Calculated properties

We ran DFT (r2SCAN) on ordered CoGe0.5Si0.5 (space group P21, no. 4) (+2.4% [001] uniaxial strain) (remark: without LO-TO splitting) and found that its ω_max(Γ) is 418 cm^-1.
When ordered Cd0.5Hg0.5Te (space group P3m1, no. 156) (+1% isotropic strain within the (0001) plane) is calculated with DFT (PBEsol) (remark: without LO-TO splitting), the ω_max(Γ) is 141 cm^-1.
We ran MACE-MPA-0 (machine-learned potential) on Y2GeSnO7 (space group Cm, no. 8) (remark: without LO-TO splitting) and found that its ω_max(Γ) is 809 cm^-1.
We ran DFT (PBEsol) on MgSnPbBr6 (space group P312, no. 149) (P = 8 GPa) (remark: without LO-TO splitting) and found that its ω_max(Γ) is 303 cm^-1.
Measurements on InS (Pnnm) find a highest zone-centre phonon of 317.6 cm⁻¹ (single crystal, 300 K, Raman scattering). We ran DFT (PBE) on InS (space group I4/mcm) (remark: without LO-TO splitting) and found that its ω_max(Γ) is 321 cm^-1.
We ran PET-OMat-S (machine-learned potential) on Cd5ZnS2Se4 (space group P3m1, no. 156) (remark: without LO-TO splitting) and found that its ω_max(Γ) is 277 cm^-1.
We ran WC on TaNiSi (space group F-43m) (remark: without LO-TO splitting) and found that its ω_max(Γ) is 307 cm^-1.
We ran SevenNet-l3i5 (machine-learned potential) on rock-salt lanthanum mononitride (remark: without LO-TO splitting) and found that its ω_max(Γ) is 132 cm^-1.
We ran rVV10 on TiGeSe4 (space group P2/m, no. 10) (remark: without LO-TO splitting) and found that its ω_max(Γ) is 262 cm^-1.
When RuCuAl4 (space group P4/nmm) is calculated with PET-OMat-S (machine-learned potential) (remark: without LO-TO splitting), the ω_max(Γ) is 308 cm^-1.
When MgBi (space group P-6m2) (+2% biaxial strain in the (0001) plane, other dimensions held) is calculated with PET-OMAD-S (machine-learned potential) (remark: without LO-TO splitting), the ω_max(Γ) is 191 cm^-1.
When Rb2SnO2 (space group P212121, no. 19) (-1% isotropic strain within the (001) plane) is calculated with DFT (PBE) (remark: without LO-TO splitting), the ω_max(Γ) is 571 cm^-1.
We ran PET-OMat-S (machine-learned potential) on sodium ferrate(VI) (Na2FeO4) (space group Cmcm, no. 63) (-2.4% (001) biaxial strain, out-of-plane dimension fixed) (remark: without LO-TO splitting) and found that its ω_max(Γ) is 873 cm^-1.
We ran DFT-LDA on a sheet of GeSe (+1% biaxial strain in its plane) (remark: without LO-TO splitting) and found that its ω_max(Γ) is 242 cm^-1.
We ran MACE-MPA-0 (machine-learned potential) on ordered Zn2Sn0.5Si0.5O4 (space group I-4, no. 82) (remark: without LO-TO splitting) and found that its ω_max(Γ) is 809 cm^-1.
When Ti2HgN2 (space group P4mm, no. 99) is calculated with PET-OMAD-S (machine-learned potential) (remark: without LO-TO splitting), the ω_max(Γ) is 657 cm^-1.
As measured, unstrained AlAs (zinc blende, F-43m) has a highest zone-centre phonon of 363 cm⁻¹ (Raman). We ran PET-OMat-S (machine-learned potential) on zinc-blende aluminium arsenide (-3% (001) biaxial strain, out-of-plane dimension fixed) (remark: without LO-TO splitting) and found that its ω_max(Γ) is 375 cm^-1.
When zirconium(III) nitride (ZrN) (space group P63/mmc, no. 194) is calculated with DFT (r2SCAN) (remark: without LO-TO splitting), the ω_max(Γ) is 623 cm^-1.
When Fe2Ru2Ni (space group I4mm, no. 107) is calculated with PET-OMat-S (machine-learned potential) (remark: without LO-TO splitting), the ω_max(Γ) is 262 cm^-1.
We ran MACE-MPA-0 (machine-learned potential) on Fe2RhPd (space group P4/mmm, no. 123) (remark: not the ground state; without LO-TO splitting) and found that its ω_max(Γ) is 223 cm^-1.
We ran MACE-MPA-0 (machine-learned potential) on Ir2GeSi2 (space group I4/mmm, no. 139) (remark: without LO-TO splitting) and found that its ω_max(Γ) is 469 cm^-1.
When CuSbPBr (space group P3m1, no. 156) is calculated with MACE-MPA-0+D3(BJ) (machine-learned potential) (remark: without LO-TO splitting), the ω_max(Γ) is 232 cm^-1.
When ordered Hf0.25Zr0.75 (space group Pmmm, no. 47) is calculated with PET-OMat-S (machine-learned potential) (remark: without LO-TO splitting), the ω_max(Γ) is 168 cm^-1.
When ordered In1.5Al1.5NSb2 (space group P3m1, no. 156) is calculated with PET-MAD-S 1.6 (machine-learned potential) (remark: without LO-TO splitting), the ω_max(Γ) is 711 cm^-1.